DFT results

| formula | space group | case | method | result | experiment |
|---|---|---|---|---|---|
| orthorhombic Zr₂PtSi₂ | No. 71 | - | DFT (PBEsol) | lattice parameter a 3.787 Å; unit-cell parameter b 5.357 Å; c lattice constant 8.196 Å; crystallographic density Dx 8.662 g cm⁻³; average distance from each atom to its closest neighbor 2.540 Å | - |
| Sr2GaTaO6 | I4/m | - | DFT (PBEsol) | lattice parameter a 5.549 Å; c lattice constant 7.935 Å; crystallographic density Dx 7.093 g cm⁻³; average distance from each atom to its closest neighbor 2.106 Å | a = 5.575, c = 7.895 Å (295 K, neutron powder diffraction) |
| rhombohedral ordered Ga₀.₈Al₀.₂P | No. 160 | (0001) plane strained biaxially by +1.6% | r2SCAN meta-GGA | lattice parameter a 3.915 Å; c lattice constant 46.92 Å; crystallographic density Dx 3.684 g cm⁻³; average distance from each atom to its closest neighbor 2.364 Å; shortest Al–neighbor distance in the first coordination shell 2.366 Å; distance from Al to its farthest first-shell neighbor 2.384 Å | - |
| orthorhombic SbNS₂Cl₆ | No. 71 | pressurized to 2 GPa | HSE06+D3 | lattice parameter a 6.877 Å; unit-cell parameter b 7.741 Å; c lattice constant 8.960 Å; crystallographic density Dx 2.873 g cm⁻³; average distance from each atom to its closest neighbor 2.097 Å; shortest Sb–neighbor distance in the first coordination shell 2.351 Å | SbNS2Cl6 (Immm): a = 7.07, b = 7.976, c = 9.299 Å (diffraction, on the paper's own axes) |
| orthorhombic TaV₂Si₆ | No. 21 | (001) plane strained biaxially by +1.5% | r2SCAN meta-GGA | lattice parameter a 4.725 Å; unit-cell parameter b 8.107 Å; c lattice constant 6.371 Å; crystallographic density Dx 6.143 g cm⁻³; average distance from each atom to its closest neighbor 2.491 Å; shortest Ta–neighbor distance in the first coordination shell 2.591 Å | - |
| monoclinic Pd₂CrTe₄ | No. 12 | all spins aligned parallel | DFT (PBEsol) | lattice parameter a 12.90 Å; unit-cell parameter b 4.032 Å; c lattice constant 6.980 Å; crystallographic density Dx 8.265 g cm⁻³; average distance from each atom to its closest neighbor 2.677 Å | - |
| trigonal InGa₅AsSb₅ | No. 156 | uniaxial strain ∥ [0001]: +1.2% | r2SCAN meta-GGA | lattice parameter a 4.327 Å; c lattice constant 21.47 Å; crystallographic density Dx 5.473 g cm⁻³; average distance from each atom to its closest neighbor 2.627 Å; shortest Sb–neighbor distance in the first coordination shell 2.657 Å; distance from Sb to its farthest first-shell neighbor 2.860 Å | - |
| triclinic C₂₀H₁₆Br₂ | No. 2 | pressurized to 3 GPa | HSE06+D3 | lattice parameter a 3.993 Å; unit-cell parameter b 7.210 Å; c lattice constant 12.15 Å; crystallographic density Dx 2.022 g cm⁻³; average distance from each atom to its closest neighbor 1.176 Å; shortest H–neighbor distance in the first coordination shell 1.079 Å | - |
| orthorhombic VNO₂F₆ | No. 65 | - | HSE06+D3 | lattice parameter a 7.081 Å; unit-cell parameter b 6.737 Å; c lattice constant 5.464 Å; crystallographic density Dx 2.688 g cm⁻³; average distance from each atom to its closest neighbor 1.578 Å; shortest N–neighbor distance in the first coordination shell 1.122 Å | - |
| LiFeN | Pmn21 | - | DFT (PBEsol) | lattice parameter a 2.847 Å; unit-cell parameter b 4.611 Å; c lattice constant 4.258 Å; crystallographic density Dx 4.563 g cm⁻³; average distance from each atom to its closest neighbor 1.864 Å | - |
| monoclinic Zr₄Pd₃Au | No. 6 | - | r2SCAN meta-GGA | lattice parameter a 5.515 Å; unit-cell parameter b 4.410 Å; c lattice constant 6.361 Å; crystallographic density Dx 9.457 g cm⁻³; average distance from each atom to its closest neighbor 2.806 Å; conventional unit cell angle β 90.02 deg | - |
| TiCoNi2 | P4/mmm | - | DFT (PBEsol) | lattice parameter a 3.502 Å; c lattice constant 3.636 Å; crystallographic density Dx 8.346 g cm⁻³; average distance from each atom to its closest neighbor 2.477 Å; shortest Ti–neighbor distance in the first coordination shell 2.477 Å; distance from Ti to its farthest first-shell neighbor 2.524 Å | - |
| YAu2Zn5 | Immm | +0.75% biaxial strain in the (001) plane | r2SCAN meta-GGA | lattice parameter a 3.751 Å; unit-cell parameter b 7.529 Å; c lattice constant 10.06 Å; crystallographic density Dx 9.464 g cm⁻³; average distance from each atom to its closest neighbor 2.639 Å; shortest Au–neighbor distance in the first coordination shell 2.573 Å | - |
| rhombohedral Ga₇P₅Sb₂ | No. 160 | (101̄0) plane strained biaxially by -1.5% | DFT (PBEsol) | lattice parameter a 3.998 Å; c lattice constant 67.41 Å; crystallographic density Dx 4.796 g cm⁻³; average distance from each atom to its closest neighbor 2.367 Å; shortest P–neighbor distance in the first coordination shell 2.316 Å; distance from P to its farthest first-shell neighbor 2.410 Å | - |
| HfNbSnS6 | P-31c | - | r²SCAN+D3(BJ) | lattice parameter a 6.293 Å; c lattice constant 11.56 Å; crystallographic density Dx 4.881 g cm⁻³; average distance from each atom to its closest neighbor 2.498 Å | - |
| orthorhombic ordered Hf₀.₂₅Ti₀.₇₅O₂ | No. 71 | - | HSE06 hybrid DFT | lattice parameter a 6.038 Å; unit-cell parameter b 6.540 Å; c lattice constant 6.600 Å; crystallographic density Dx 5.735 g cm⁻³; average distance from each atom to its closest neighbor 1.953 Å; shortest O–neighbor distance in the first coordination shell 1.928 Å | - |
| tetragonal LaTa₂Fe₃ | No. 123 | nonmagnetic calculation | DFT (PBEsol) | lattice parameter a 3.035 Å; c lattice constant 10.16 Å; crystallographic density Dx 11.86 g cm⁻³; average distance from each atom to its closest neighbor 2.611 Å | - |
| trigonal Ga₄NPAs₂ | No. 156 | pressurized to 2 GPa | r2SCAN meta-GGA | lattice parameter a 3.748 Å; c lattice constant 12.34 Å; crystallographic density Dx 5.238 g cm⁻³; average distance from each atom to its closest neighbor 2.226 Å; average Ga-site bond length (first coordination sphere) 2.292 Å | - |
| TiSn₂Se₆ | - | 2D slab | r2SCAN meta-GGA | lattice parameter a 3.750 Å; unit-cell parameter b 19.71 Å; average distance from each atom to its closest neighbor 2.641 Å; height difference Δz between the highest and lowest atoms 3.160 Å; shortest Ti–neighbor distance in the first coordination shell 2.595 Å; distance from Ti to its farthest first-shell neighbor 2.614 Å | - |
| Nb₂AlC MAX phase | - | uniaxial strain ∥ [112̄0]: +2.4% | r2SCAN meta-GGA | lattice parameter a 3.110 Å; c lattice constant 13.83 Å; crystallographic density Dx 6.356 g cm⁻³; average distance from each atom to its closest neighbor 2.347 Å; shortest C–neighbor distance in the first coordination shell 2.175 Å; distance from C to its farthest first-shell neighbor 2.199 Å | unstrained Nb2AlC (P63/mmc): a = 3.107, c = 13.888 Å (X-ray diffraction), density = 6.5 g/cm³ |
| Gd2S3-type Y₂O₃ | - | pressurized to 7.5 GPa | HSE06 hybrid DFT | lattice parameter a 5.879 Å; unit-cell parameter b 3.270 Å; c lattice constant 12.65 Å; crystallographic density Dx 6.167 g cm⁻³; average distance from each atom to its closest neighbor 2.238 Å; shortest O–neighbor distance in the first coordination shell 2.204 Å | Y2O3 (cubic, Ia-3) at ambient pressure: density = 5.03 g/cm³ (theoretical density) |
| triclinic ZnAs₂F₁₂ | No. 2 | pressurized to 3 GPa | r²SCAN+D3(BJ) | lattice parameter a 4.682 Å; unit-cell parameter b 5.122 Å; c lattice constant 8.073 Å; crystallographic density Dx 4.486 g cm⁻³; average distance from each atom to its closest neighbor 1.759 Å; shortest F–neighbor distance in the first coordination shell 1.689 Å | - |
| Y2C3N6 | C2/m | -1% uniaxial strain along [010] | HSE06 hybrid DFT | lattice parameter a 14.33 Å; unit-cell parameter b 3.748 Å; c lattice constant 5.211 Å; crystallographic density Dx 3.554 g cm⁻³; average distance from each atom to its closest neighbor 1.421 Å; shortest Y–neighbor distance in the first coordination shell 2.337 Å | - |
| orthorhombic ordered Mg₀.₅Zn₀.₅O | No. 33 | - | r2SCAN meta-GGA | lattice parameter a 5.645 Å; unit-cell parameter b 6.492 Å; c lattice constant 5.161 Å; crystallographic density Dx 4.273 g cm⁻³; average distance from each atom to its closest neighbor 1.964 Å; shortest interatomic distance involving Zn 1.977 Å | - |
| wurtzite GaP | - | pressurized to 6 GPa | HSE06 hybrid DFT | lattice parameter a 3.770 Å; c lattice constant 6.220 Å; crystallographic density Dx 4.368 g cm⁻³; average distance from each atom to its closest neighbor 2.314 Å; shortest P–neighbor distance in the first coordination shell 2.314 Å; distance from P to its farthest first-shell neighbor 2.324 Å | GaP (F-43m) at ambient pressure: density = 4.13 g/cm³ (theoretical density); GaP (P63mc): a = 3.842, c = 6.335 Å (nanostructure, synchrotron X-ray diffraction) |
| hexagonal FePb | No. 191 | all spins aligned parallel | DFT (PBEsol) | lattice parameter a 5.379 Å; c lattice constant 4.583 Å; crystallographic density Dx 11.41 g cm⁻³; average distance from each atom to its closest neighbor 2.716 Å | - |
| orthorhombic Sc₅Sb₄S | No. 71 | - | r2SCAN meta-GGA | lattice parameter a 4.047 Å; unit-cell parameter b 5.798 Å; c lattice constant 20.46 Å; crystallographic density Dx 5.145 g cm⁻³; average distance from each atom to its closest neighbor 2.844 Å | - |
| orthorhombic SnO | No. 29 | - | rev-vdW-DF2 | lattice parameter a 5.392 Å; unit-cell parameter b 5.672 Å; c lattice constant 5.098 Å; crystallographic density Dx 5.739 g cm⁻³; average distance from each atom to its closest neighbor 2.135 Å | SnO (tetragonal, P4/nmm): density = 6.45 g/cm³ (298 K) |
| stillwellite-type CaBPO₅ | - | - | r2SCAN meta-GGA | lattice parameter a 6.626 Å; c lattice constant 6.727 Å; crystallographic density Dx 3.153 g cm⁻³; average distance from each atom to its closest neighbor 1.589 Å | a = 6.684 Å (trigonal), density = 3.15 g/cm³ (trigonal, X-ray density) |
| monoclinic GeBiSbSe₄ | No. 6 | Pm ordering, 67% unlike pairs | r²SCAN+rVV10 | lattice parameter a 6.984 Å; unit-cell parameter b 4.030 Å; c lattice constant 13.47 Å; crystallographic density Dx 6.398 g cm⁻³; average distance from each atom to its closest neighbor 2.776 Å; conventional unit cell angle β 99.97 deg | - |
| trigonal ordered In₀.₁₂₅Ga₀.₈₇₅Se₀.₈₇₅S₀.₁₂₅ | No. 156 | (0001) plane strained biaxially by +1% | r²SCAN+D3(BJ) | lattice parameter a 3.800 Å; c lattice constant 32.04 Å; crystallographic density Dx 4.922 g cm⁻³; average distance from each atom to its closest neighbor 2.465 Å; shortest In–neighbor distance in the first coordination shell 2.594 Å; distance from In to its farthest first-shell neighbor 2.608 Å | - |
| rhombohedral In₅GaAlP₇ | No. 160 | (0001) plane strained biaxially by -2.4% | r2SCAN meta-GGA | lattice parameter a 3.987 Å; c lattice constant 71.14 Å; crystallographic density Dx 4.515 g cm⁻³; average distance from each atom to its closest neighbor 2.444 Å; shortest Al–neighbor distance in the first coordination shell 2.352 Å; distance from Al to its farthest first-shell neighbor 2.414 Å | - |